Calculated properties

formula; space group; case; method; remark; highest spin magnetic moment among all atomic sites [Bohr magnetons]; expt.
FePd2O6; P-31m; -; HSE12; -; 2.354; -
SrCoTeO5; C2/c; (010) slab, 9.4 Å thick; r²SCAN; -; 2.532; -
BaRh2F12; P-1; sheet, 1 layer; r²SCAN; -; 1.064; -
AuBe5-type UNi5; -; Pd_Ni defect (16-fold site), on 1 of 20 sublattice sites; r²SCAN; doubtful; 0.892; -
Cs6Fe2O5; Cm; -; PBEsol; -; 2.941; -
EuFCl; P4/nmm; (100) slab, 8.0 Å thick; r²SCAN; -; 6.854; -
matlockite-type DyOCl; -; -; r²SCAN; -; 4.905; ordered moment 10.1 μB (tetragonal PbFCl-type, for Dy, 3.5 K, powder neutron diffraction)
MgV2HfO6; R3; -; r²SCAN+D3(BJ)-ATM; -; 1.656; -
Cs2CuMnCl6; I4/mmm; -; r²SCAN+rVV10; -; 4.221; -
Na2ScCrSe4; P2/m; -; SOGGA11; -; 2.929; -
Ni2Mn3O8; C2/m; -; LDA; -; 2.810; -
MgMnF4; C2/c; -; HSE06; -; 4.473; -